formula & space group & case & functional & remark & result & lab value \\
\hline
monoclinic ordered Rb$_{1.5}$K$_{0.5}$N$_2$F & Cm & - & DFT-PBEsol & - & longitudinal sound speed in the polycrystalline material 3.534 km s⁻¹; transverse elastic wave velocity in the polycrystal 1.945 km s⁻¹; θ$_D$ from the mean sound velocity 236.6 K & - \\
rhombohedral LaBN$_2$ & R$\bar{3}$m & (10$\bar{1}$0) plane strained biaxially by -1.5% & vdW-DF-C09 & - & mean atomic volume 16.4 Å³ per atom & unstrained LaBN2 (P-1): volume = 12.64 Å³/atom (diffraction) \\
In2ZnHfN4 & Pm & - & MACE-MPA-0 (machine-learned potential) & - & bulk modulus B$_0$ 122 GPa & - \\
monoclinic Ti$_2$Cu$_3$ & C2/m & at the lattice parameters of Ti$_2$Pd$_3$ & DFT-PBEsol & doubtful & e-ph coupling constant 0.823; 300 K electron mean free path 1.261 nm & - \\